Computed values

Within r²SCAN, α-MoB2 (P6/mmm) is found to have a V/N of 8.7 Å3/atom. As measured, it has a volume of 8.36 Å³/atom (diffraction).
Within r²SCAN, monoclinic CaSm2Pd2 (C2/m, No. 12) is found to have a V/N of 26.6 Å3/atom.